Computed values

| formula | symmetry | system | method | computed bandgap [eV] | expt. |
|---|---|---|---|---|---|
| MgSnP₂O₈ | #12 | under biaxial strain of -1% in the (010) plane | mBJ | 4.88 | - |
| LaPS | #62 | +3% [100] uniaxial strain, lateral dimensions fixed | r²SCANh | 0.86 | - |
| TlCrF₆ | #148 | - | DFT-PBEsol | 0.43 | - |
| Co₄Ga₃Pb | #123 | - | DFT-PBEsol | 0.00 | - |
| Hf2PtNiGe2 | R3m | - | DFT-HSE06 | 1.04 | - |
| Pb3ZnTe4 | P-43m | - | PBE0 | 0.96 | - |
| Cu₂CdSnS₂Se₂ | #1 | - | DFT-PBEsol | 0.00 | - |
| HfSnPtTe6 | P3m1 | - | r²SCAN+D3(BJ) | 0.00 | - |
| SiSe2 | P-3m1 | - | r²SCAN+D3(BJ) | 0.73 | SiSe2 (phase not stated): band gap 2.4 eV |
| Ba₃Sr₃Pb₂SbGe₃ | #5 | under biaxial strain of +2% in the (010) plane | DFT-HSE06 | 0.00 | - |
| C16H14IN3S2 | P1 | at 6 GPa | r²SCAN+D3(BJ)-ATM | 2.49 | - |
| Ba₄Sr₆PdAu | #47 | - | DFT-PBEsol | 0.00 | - |
| TiCo | #221 | under biaxial strain of -1% in the (110) plane | PBEsol+SOC | 0.00 | unstrained TiCo (Pm-3m): band gap 0 eV (a metal, no gap) |
| As₄Te₂S | #166 | - | r²SCAN0 | 0.00 | - |
| YTeF | #194 | +2.4% [11-20] uniaxial strain | DFT-HSE06 | 1.13 | - |
| SnS | Imm2 | -2% uniaxial strain along [001] | vdW-DF3-opt1 | 0.00 | unstrained SnS (orthorhombic layered, Pnma): band gap 1.15 eV (80 K, optical absorption) |